MgCd₂Se₃ (space group P3m1), P3m1-type order, 17% pairs of dissimilar atoms | DFT (PBEsol) (remark: doubtful: it includes the strain energy of another functional's geometry) | relative energy taking the P3m1 atomic ordering with 33% unlike-species pairs as zero: -1.505 meV per atom
rock-salt RbH (space group Fm-3m), -0.75% biaxial strain in the (001) plane | HSE06@PBE | calculated minimum direct band gap: 3.813 eV; vs experiment: unstrained RbH (Fm-3m): band gap 4.91 eV (powder, optical transmission)